Simulation summary

DFT-HSE06 run on Cu3Hg2In3Te8 (P-4) finished: formation energy = -0.39 eV per atom
PBEsol+DMFT run on ZrCo3Si2 (P6/mmm) finished: largest lasting moment of a d shell in the paramagnet = 0.104 μB, largest instantaneous moment of a d shell = 1.379 μB, mass enhancement of the quasiparticles = 1.234
HSEsol run on Ti₂W₇ (P3̄m1) finished: density of states within about 0.2 eV of the Fermi level = 0.583 states/eV per atom
DFT-PBEsol run on antifluorite Mg2Ge (Fm-3m) finished: lattice constant a = 6.359 Å, density = 3.132 g/cm³, mean distance to the nearest neighbour = 2.753 Å, mean distance from Ge to its 8 nearest neighbours = 2.753 Å [experiment: a = 6.378 Å (300 K), density 3.08 g/cm³ (antifluorite)]
DFT-r2SCAN run on ScHfPtPd (F4̄3m) finished: volume = 18.0 Å³ per atom
DFT (LDA) run on β-Si₃N₄, under +1.12% shear between [0001] and [11̄00] finished: calculated band gap = 4.06 eV [experiment: unstrained Si3N4 (cubic spinel, Fd-3m): band gap 4.8 eV (powder, soft X-ray absorption and emission spectroscopy)]
DFT-PBEsol run on Mg₃Zn₅S₇Se (P3m1) finished: formation energy = -1.02 eV per atom
r2SCAN+rVV10 run on Sn3ZnO4 (Amm2) finished: lattice constant a = 3.871 Å, lattice constant b = 7.416 Å, lattice constant c = 9.506 Å, density = 5.909 g/cm³, mean distance to the nearest neighbour = 2.089 Å
DD-r2SCANH run on hexagonal CrSi₂, uniaxial [112̄0] strain of +4.5%, laterally clamped finished: calculated band gap = 0.74 eV [experiment: unstrained CrSi2 (C40 hexagonal, P6222): band gap 0.35 eV (indirect)]
DFT-PBEsol run on AgHg₂GaSe₃S (Cm) finished: transverse speed of sound in a polycrystal = 1.554 km/s, elastic Debye temperature = 176.9 K
DFT-PBEsol run on MgAgCl₃ (P3̄1m) finished: volume = 22.5 Å³ per atom
vdW-DF-cx run on SrPbTi₂SnO₈ (Cm) (remark: doubtful: it includes the strain energy of another functional's geometry) finished: formation energy = -2.61 eV per atom